Compound, Space group, Case, observed, Method, Remark, Calculated VBM–CBM gap [eV]
tetragonal dipotassium tetrabromopalladate, P4/mmm, -, "optical gap = 1.82 eV (single crystal, 8 K, optical absorption)", HSE, -, 2.49
Zn2SiO4, R-3, -, band gap = 5.4 eV (willemite), DD-RSH-CAM with spin-orbit coupling, -, 7.16
zinc blende magnesium monosulfide, -, -, -, HSE, -, 4.53
monoclinic NaPb₇Sn₈Te₁₆, Cm, non-spin-polarized, -, HSEsol, -, 0.00
SbAsS3, Pnma, -, "SbAsS3 (amorphous): optical gap = 1.87 eV (film, 298 K, indirect allowed Tauc fit, after 532 nm laser illumination, optical transmission)", QSGW, -, 1.83
monoclinic PrTa₃O₉, P2₁/m, -, -, HSE, 4f levels left out, 4.77
triclinic Ba₃Ga₄O₉, P1̄, -, -, DD-r2SCANH with spin-orbit coupling, -, 6.19
α-strontium metasilicate, -, -, -, r2SCAN+rVV10, -, 5.24
cubic Cd₃ZnS₄, P4̄3m, -, -, HSE, -, 2.37
monoclinic TbCl₂F, C2/c, -, -, rev-vdW-DF2, 4f levels left out, 4.81
orthorhombic Y2W3O12, Pbcn, -, -, HSE, -, 6.22
wurtzite GaN, P63mc, start: r²SCAN, "band gap = 3.44 eV (wurtzite, 300 K)", GW (G₀W₀@r2SCAN), -, 3.57
orthorhombic W₁₁MoO₃₆, Pmmm, -, -, r2SCAN+rVV10, -, 0.84
CoNbO4, C2/m, start: r²SCAN, -, GW (G₀W₀@r2SCAN), -, 1.82
Cd2GeSe4, I-4, -, -, HSE, -, 1.91
orthorhombic potassium chlorite, Cmcm, -, -, r²SCAN, -, 2.63
tetragonal BaZnSbF, P4/nmm, -, -, r²SCAN, -, 0.00
tetragonal Nb₂MoO₆, P4₂/mnm, -, -, HSE, -, 0.80
tetragonal ZrGe₂O₆, P4₂/mnm, -, -, HSE, -, 4.46
orthorhombic NiIrSi₂, Pmc2₁, -, -, r²SCAN, -, 0.00
monoclinic Zn₄Ti₅GeO₁₆, Cm, -, -, r2SCANh, -, 3.40
monoclinic Ba₇B₄S₁₃, C2/c, -, -, HSE, -, 3.39
Bi6TeO12, R-3, -, -, DD-r2SCANH with spin-orbit coupling, -, 3.89
monoclinic Ga₂Se₅, C2/c, non-spin-polarized, -, r2SCAN+rVV10, -, 1.48
tetragonal Cu₃SbSe₄, I4̄2m, -, "band gap = 0.3 eV (direct, approximate)", HSE, -, 0.00
cubic potassium metaniobate, Fd3̄m, -, -, HSE, -, 4.64
Ga2Te3, Cc, -, "Ga2Te3 (sphalerite type, F-43m): band gap = 1.1 eV", HSE, -, 1.41
triclinic LaBi₁₅O₂₄, P1, -, -, r2SCANh, -, 3.45
orthorhombic Nd₂NCl₃, Pbcn, -, -, HSE, 4f levels left out, 4.47
orthorhombic Na₂PdS₂, Cmc2₁, -, -, HSE, -, 2.02
tetragonal SmPtGa₃, I4̄m2, -, -, r²SCAN, 4f levels left out, 0.00
monoclinic Cu₂HfTe₃, C2/m, -, -, r2SCAN+rVV10, without spin-orbit coupling, 0.13